Computed values

Calculations on BCT-ZnO with SevenNet-l3i5+D3(BJ) (machine-learned potential) yield an elastic modulus C44 of 28.30 GPa, a νH of 0.393, a polycrystalline longitudinal sound velocity of 5.492 km s⁻¹, a vt (polycrystal) of 2.303 km s⁻¹ and a Debye temperature from elastic constants of 332.4 K. In the lab, ZnO (P63mc) shows a Poisson's ratio of 0.345 (isotropic average of measured elastic constants), a longitudinal speed of sound of 6.4 km/s (300 K) and a transverse speed of sound of 2.86 km/s (298 K). In the lab, ZnO (zincite, P63mc) shows a Debye temperature of 410 K (from elastic constants).
With PET-MAD-S 1.6+D3(BJ) (machine-learned potential), we obtain for AgLuPF (space group R3m) an elastic modulus C44 of 45.18 GPa and a νH of 0.317.
Calculations on Ti₂TaBa₃O₉ (space group P4/mmm) with SevenNet-l3i5 (machine-learned potential) yield an elastic modulus C44 of 89.86 GPa.
Calculations on GaSb (space group P6₃mc) (same cell size and shape as InSb) with PBE+D3 yield an elastic modulus C44 of 19.76 GPa, a νH of 0.061, a polycrystalline longitudinal sound velocity of 3.256 km s⁻¹, a vt (polycrystal) of 2.226 km s⁻¹ and a Debye temperature from elastic constants of 220.4 K. In experiments on unstrained GaSb (F-43m), the longitudinal speed of sound is 4.26 km/s (298 K) and the transverse speed of sound is 2.52 km/s. In experiments on unstrained GaSb (sphalerite, F-43m), the Poisson's ratio is 0.3 and the Debye temperature is 267 K (298 K).